Simulation summary

crystal  symmetry  theory  result  experiment
PdPt3S4  P42/m  HSE06  calculated smallest direct gap 1.32 eV  -
tetragonal gallium orthoniobate  No. 109  HSE06  calculated smallest direct gap 3.52 eV; ρ_calc 5.80 g/cc; energy relative to the most stable decomposition products 71 meV per atom  -
orthorhombic CsAlSb4  No. 62  HSE06  calculated smallest direct gap 0.90 eV  -
tetragonal BeCN2  No. 122  HSE06  calculated smallest direct gap 5.81 eV  -
cubic Ba7Zn6Hf4O21  No. 216  r2SCAN  calculated smallest direct gap 3.85 eV  -
tetragonal ordered BeTe0.5Se0.5  No. 122  r2SCAN  calculated smallest direct gap 2.62 eV  -
monoclinic NaCaTi2W2Co4GeAs5  No. 6  HSE06  calculated smallest direct gap 0.85 eV  -
monoclinic CuNb3O8  No. 14  HSE06  calculated smallest direct gap 2.15 eV; calculated electronic band gap Eg with SOC included 2.07 eV; ρ_calc 5.54 g/cc; energy relative to the most stable decomposition products 42 meV per atom  smallest direct gap = 1.45 eV (powder, optical absorption edge), band gap = 1.27 eV (powder, optical absorption edge)